Calculated properties

Calculations on ScAgW2O8 (space group I-4m2) with PET-MAD-S 1.6 (machine-learned potential) yield an average volume per atom of 14 Å³/atom.
Calculations on MgO$_{3}$ (space group Aea2, no. 41) with hybrid DFT (HSE06) yield an average volume per atom of 9 Å³/atom.
With DFT (r2SCAN), we obtain for AgCo (space group P-3m1, no. 164) an average volume per atom of 14 Å³/atom.
Calculations on HgCd$_{2}$S$_{3}$ (space group P3m1, no. 156) with Stillinger-Weber (force field) yield an average volume per atom of 25 Å³/atom.
With DFT-PBEsol, we obtain for AlNb$_{2}$C MAX phase an average volume per atom of 14 Å³/atom.
With BLYP, we obtain for hexagonal-diamond Ge an average volume per atom of 26 Å³/atom. Experimentally, Ge (Fd-3m) has a volume of 22.63 Å³/atom (diffraction).
Calculations on Zn$_{2}$HgSe$_{2}$Te (space group P3m1, no. 156) with DFT (r2SCAN) yield an average volume per atom of 27 Å³/atom.
Calculations on ZrLaSi (space group P4/nmm, no. 129) with DFT (r2SCAN) yield an average volume per atom of 25 Å³/atom.